Calculated properties

chalcopyrite CdSnAs2 (space group I-42d), Bi substituting for Cd, 1 in 8 by DFT (PBEsol) -> theoretical gap between filled and empty levels 0.000 eV
orthorhombic GaTaO4 (space group Pbcn), (010) face, slab thickness = 17.4 Å by r2SCAN+D3(BJ) -> surface energy 1.54 J/m²
famatinite Cu3SbS4 (space group I-42m), copper-site zinc (site 2 of 2), 1 in every 12 substituted by DFT-LDA -> density of states within about 0.4 eV of the Fermi level 0.319 states/eV per atom
cubic CoZnSb (space group F-43m) by PBEsol+DMFT -> largest lasting moment of a d shell in the paramagnet 0.195 μB, largest instantaneous moment of a d shell 1.329 μB
cubic WFe4Al (space group F-43m) by SCAN -> density of states within about 0.4 eV of the Fermi level 0.656 states/eV per atom, spin polarisation near the Fermi level 8.72 %, largest spin moment on one atom 2.190 μB
trigonal Ga4P3Sb (space group P3m1), neutral phosphorus vacancy (site 1 of 3), 32-atom host supercell by PBE0 (remark: doubtful) -> net spin moment of the cell 0.500 μB, largest spin moment on one atom 0.131 μB
orthorhombic Co6GaAl5 (space group Cmmm), neutral gallium antisite on the aluminum site (site 3 of 3), 36-atom host supercell by DFT (PBEsol) (remark: doubtful: the average over energy may be far from the value at the Fermi level itself, and can even change the other way) -> density of states within about 0.4 eV of the Fermi level 0.528 states/eV per atom
BiSeI (space group Pnma), (010) surface, 4.2 Å film by DFT-LDA -> electron affinity 4.29 eV; vs lab value: BiSeI (Pnma): electron affinity 4.1 eV (film, UPS ionisation energy minus the measured optical gap)
LiB6C (space group Amm2), Mg substituting for Li, 1 in 8 by DFT-LDA (remark: doubtful: it includes the strain energy of another functional's geometry) -> substitution energy 1.51 eV
MgLa2ZrO6 (space group P21/c), (010) surface, 8.6 Å film by HSE06 hybrid DFT -> theoretical smallest direct gap 4.748 eV
Ta2WCu, (110) film, about 9 Å thick by DFT (PBEsol) -> density of states within about 0.2 eV of the Fermi level 0.829 states/eV per atom
BaMgBi2 (space group P4/nmm), (100) surface, 7.0 Å film by DFT (PBEsol) -> work function 3.84 eV
triclinic Ag3MnP2O8 (space group P-1), neutral oxygen interstitial, 42-atom host supercell by N12 -> largest spin moment on one atom 3.559 μB
tetragonal Rh2CoAl4 (space group P4/mmm), rhodium-site nickel (site 1 of 2), 1 in every 8 substituted by TASK -> density of states within about 0.4 eV of the Fermi level 0.324 states/eV per atom, spin polarisation near the Fermi level 30.09 %, net spin moment of the cell 3.434 μB, largest spin moment on one atom 1.063 μB
orthorhombic La2Pd4InAl3 (space group C222), neutral aluminum vacancy (5-fold site), 30-atom host supercell, chemical potentials taken from the elemental phases by HSE06 hybrid DFT (remark: doubtful: it includes the strain energy of another functional's geometry) -> formation energy 1.87 eV
orthorhombic Mg6Ga5Al (space group Immm) by MACE-MPA-0 (machine-learned potential) (remark: without LO-TO splitting) -> highest zone-center phonon 231 cm⁻¹
rhombohedral FePtNi5 (space group R3m), nickel-site cobalt (site 3 of 5), 5% Co-doped by DFT (PBEsol) -> density of states within about 0.4 eV of the Fermi level 1.282 states/eV per atom, spin polarisation near the Fermi level -59.75 %, net spin moment of the cell 25.82 μB, largest spin moment on one atom 2.622 μB
monoclinic GaAlBN3 (space group Cc), neutral aluminum vacancy, 36-atom host supercell by r2SCAN+rVV10 -> net spin moment of the cell 3 μB, largest spin moment on one atom 0.542 μB
tetragonal ScFe2Pt9 (space group P4/mmm), neutral platinum vacancy (site 1 of 4), 24-atom host supercell, chemical potentials taken from the elemental phases by PET-OMat-S (machine-learned potential) (remark: not the ground state) -> formation energy 1.78 eV
HZn2BO4 (space group P21), neutral B vacancy, 32-atom cell, from the pure elements by DFT (PBEsol) -> formation energy 9.85 eV
monoclinic LuPd3Au (space group Cm) by r2SCAN meta-GGA -> mean distance from Pd to its 12 nearest neighbours 2.883 Å, mean distance from Au to its 12 nearest neighbours 2.888 Å
orthorhombic Pt3B (space group P2221), neutral hydrogen in an interstitial position, platinum-rich, 32 atoms/cell by optB88-vdW (remark: doubtful: it includes the strain energy of another functional's geometry) -> formation energy 0.30 eV
Cs2ThH2S4 (space group P-1), (110) surface, 9.8 Å film by HSE06 hybrid DFT -> electron affinity 1.65 eV
orthorhombic Sc3Mn2IrGe3 (space group Amm2) by PET-OMat-S (machine-learned potential) -> volume 16.6 Å³ per atom
orthorhombic HgZn2S3 (space group Fdd2), (010) face, slab thickness = 11.7 Å by r2SCAN meta-GGA -> electron affinity 4.25 eV
orthorhombic FeRuAl6 (space group Pmn21) by DFT (PBEsol) -> formation energy -0.39 eV per atom
orthorhombic CrCo (space group Pmma), (001) face, slab thickness = 17.2 Å by r2SCAN meta-GGA -> surface energy 3.17 J/m²
tetragonal Fe4RuSi7 (space group I4/mmm), dopants on nearby sites by PET-OMat-S (machine-learned potential) -> interaction energy of the pair (negative for attraction) 0.520 eV
TaNb4Ga3 (space group C2/c), neutral Ta vacancy, 32-atom cell by HSE06 hybrid DFT -> density of states within about 0.4 eV of the Fermi level 0.416 states/eV per atom
tetragonal ZrRu2Ge2 (space group I4/mmm) by DFT (PBEsol) -> formation energy -0.47 eV per atom
tetragonal Zr3GeO8 (space group I-42m), zirconium-site lanthanum (8-fold site), 1 in every 12 substituted by r2SCAN+SOC -> substitution energy 3.41 eV
tetragonal Zr2AuAg (space group P4mm), (110) face, slab thickness = 9.8 Å by optB88-vdW -> work function 4.42 eV